DFT results

crystal, symmetry, case, method, result, experiment
Cu5Al2Te7, C2, -, r²SCAN+rVV10, DOS at EF with SOC 0.49 per eV per atom, -
Cd3Au, P6_3cm, -, r2SCAN meta-GGA, calculated E_gap with SO coupling 0.00 eV, -
Cu5SnO10B2, P2_1/c, Sn-119 Mossbauer data, r2SCAN meta-GGA, Sn Mössbauer isomer shift with respect to CaSnO3 or SnO2 0.25 mm/s; electric quadrupole splitting at the tin nucleus 1.04 mm/s; main component Vzz of the EFG tensor at Sn -11.8 ×10²¹ V/m²; ηQ(Sn) 0.60, -
Y2MnFeSi2, P-4m2, -, r2SCAN meta-GGA, first-neighbor distance r(Fe–Si) 2.50 Å; first-neighbor distance r(Mn–Si) 2.50 Å; first-neighbor distance r(Y–Si) 2.95 Å, -
RhPSe, P213, -, r2SCAN meta-GGA, atomic volume 16.5 Å3/atom, -
BiY3Na4O8, R-3m, -, r2SCAN meta-GGA, conduction-band effective mass 2.90 mₑ, -
InNiLa, P-62m, -, r2SCAN meta-GGA, unscreened Drude ħω_p 3.21 eV; lowest principal unscreened plasma frequency 2.71 eV; lowest plasmon energy 12.23 eV; quasi-static Q_LSPR (−ε1/ε2) at 633 nm 0.20; solar absorptance at zero transmittance 42 %; VLT (10 nm film) 24 %, -
Ta4GaGe, P4/mcc, -, r2SCAN meta-GGA, tantalum 5d density of states at the Fermi energy per eV per tantalum atom 0.61; gallium 4s density of states at the Fermi energy per eV per gallium atom 0.009; gallium 4p density of states at the Fermi energy per eV per gallium atom 0.041; germanium 4s density of states at the Fermi energy per eV per germanium atom 0.004; germanium 4p density of states at the Fermi energy per eV per germanium atom 0.039, -
La2Pd4GaAl3, P-4m2, -, r2SCAN meta-GGA, plasma energy 4.25 eV; rms electron group velocity at EF 4.45 ×10⁵ m/s; figure of merit ρ0λ 13.3 ×10⁻¹⁶ Ω m²; lowest Drude plasma frequency 2.56 eV; maximum plasma energy ħω_p 4.88 eV; ρ0λ along the best axis 10.0 ×10⁻¹⁶ Ω m², -
BeAg4Cl6, Cc, -, r²SCAN+rVV10, 4d orbital population per Ag atom (occupied states) 9.9; centroid of the occupied Ag 4d PDOS (E_VBM = 0) -2.11 eV; 3p orbital population per Cl atom (occupied states) 5.5; centroid of the occupied Cl 3p PDOS (E_VBM = 0) -2.95 eV, -
Rh2Pb2O7 pyrochlore, -, -, r2SCAN meta-GGA, mean Bader effective charge QB of Pb 1.85 e; mean Bader effective charge QB of Rh 1.60 e; mean Bader effective charge QB of O -0.98 e, -
AgAu6Ga, Amm2, -, r2SCAN meta-GGA, average interband contribution to Im(ε) in the 800–2500 nm range 48, -
MgH2F4, Fddd, -, r2SCAN meta-GGA, ⟨V_Bader⟩(Mg) 4.7 Å3; ⟨V_Bader⟩(H) 0.8 Å3; ⟨V_Bader⟩(F) 12.9 Å3, -
RbLi2I3O9, P2_1/c, -, r2SCAN meta-GGA, formation energy per atom -1.01 eV atom⁻¹, -
Sr2Pd4CuGe3, P-4m2, -, r2SCAN meta-GGA, width of the hyperbolic frequency range 0.00 eV; average interband contribution to Im(ε) in the 800–2500 nm range 32, -
lanthanum vanadate, P4/nbm, -, HSE06 hybrid DFT, calculated E_gap 4.05 eV, "LaVO4 (monoclinic monazite, P21/c): band gap 3.5 eV (powder)"